## carbon dioxide (Pbcn, #60), pressure: 6 GPa
DFT-LDA results
V/N: 10 Å^3/atom
experiment: CO2 (Pa-3) at ambient pressure: volume 14.82 Å³/atom (150 K, diffraction)

## C₁₆H₂₂N₂O₄S (P1, #1), pressure: 4 GPa
PBEsol+D3 results
computed E_g: 1.2 eV

## Ta₂W₃Mo₂ (R-3m, #166), (0001) plane strained biaxially by +2%
r2SCAN meta-GGA results
cell parameter a: 4.597 angstrom
c-axis length: 19.09 angstrom
density: 15.77 g/cm^3
nearest-neighbor distance averaged over all atoms: 2.700 angstrom
shortest Ta–neighbor distance in the first coordination shell: 2.697 angstrom
longest Ta–neighbour distance in the first coordination sphere: 3.219 angstrom

## tin carbide (P3m1, #156)
DFT (PBEsol) results
V/N: 16 Å^3/atom

## Zn₂SnSiAs₄ (Ama2, #40)
SevenNet-0 (machine-learned potential) results
lowest zone-centre optic mode frequency (negative when imaginary): 44.69 cm^-1

## Ag2Li2TiS4 (C2)
DFT-LDA results
remark: doubtful: it includes the strain energy of another functional's geometry
energy per atom referenced to the I-42m atomic arrangement: -26.89 meV/atom

## BSe (R-3m)
RPA@r²SCAN results
ΔH_f: -0.3 eV per atom

## SnSSe (P63mc), +3% biaxial strain in the (0001) plane, other dimensions held
DFT-LDA results
lowest zone-centre optic mode frequency (negative when imaginary): 23.17 cm^-1

## Pt₅NiGe₃ (Amm2, #38)
DFT (PBEsol) results
DOS within ~0.2 eV of E_F: 0.271 states/eV per atom

## chalcopyrite AgAlSe2 (I-42d), -1% uniaxial strain along [001]
DFT (PBEsol) results
V/N: 24 Å^3/atom
experiment: unstrained AgAlSe2 (I-42d): volume 23.83 Å³/atom (diffraction)

## Cs₂SnClBr₅ (I4mm, #107)
rev-vdW-DF2 results
computed smallest valence-to-conduction band gap at the same k-point: 1.140 eV

## MnCuZn₆ (P4/mmm, #123)
r2SCAN meta-GGA results
DOS within ~0.2 eV of E_F: 0.252 states/eV per atom
spin polarisation near the Fermi level: -25.80 %
maximum site-projected spin moment: 3.703 μB

## Na₂AgPd₃Al₄ (P-4m2, #115)
DFT-LDA results
computed E_g: 0.0 eV

## Sr₂HfZrSb₄ (P2/m, #10), cell parameters taken from Ca₂HfZrSb₄
SCAN+rVV10 results
computed E_g: 0.0 eV

## TeSe₃O (P1, #1), uniaxially strained by +3% along [010]
mTASK results
remark: doubtful
electron effective mass: 1.01 m_0

## Ag4Ge2S4TeSe (Cm), +2% biaxial strain in the (001) plane
CAM-B3LYP results
computed E_g: 4.1 eV

## TaNb2MoC4 (Cm), +5.4% shear strain between [100] and [010]
HSEsol results
DOS within ~0.2 eV of E_F: 0.196 states/eV per atom
strain energy per atom: 28.35 meV/atom
σ_shear: 15.63 GPa

## NiAgCu₂ (P2/m, #10)
r2SCAN meta-GGA results
ΔH_f: 0.2 eV per atom

## Sc₂TaNbO₈ (Pnc2, #30), (001) plane strained biaxially by -1.2%
DFT (PBEsol) results
electron effective mass: 1.71 m_0

## In₄Ga₃N₆Sb (R3m, #160)
SevenNet-l3i5 (machine-learned potential) results
Hill shear modulus: 30.07 GPa
isotropic Young's modulus in the Voigt–Reuss–Hill (VRH) scheme: 82.10 GPa
elastic modulus C11: 157.1 GPa
elastic modulus C12: 75.65 GPa
elastic modulus C13: 70.12 GPa
elastic modulus C33: 166.7 GPa

## Ga₃Se₂S (P3m1, #156), (0001) plane strained biaxially by +1.5%
rev-vdW-DF2 results
electron effective mass: 0.11 m_0

## Y₃Te₂Se₂ (C2/m, #12)
PET-OMat-S (machine-learned potential) results
ΔH_f: -1.7 eV per atom

## Na₃RuF₇ (Cm, #8)
DFT (PBEsol) results
average distance from the Na site to its first coordination shell: 2.522 angstrom

## Zn2GaMg (Pmma), +2% uniaxial strain along [001], other dimensions held
HSE06 hybrid DFT results
DOS within ~0.2 eV of E_F: 0.279 states/eV per atom
strain energy per atom: 2.373 meV/atom
uniaxial stress (tension positive): 2.203 GPa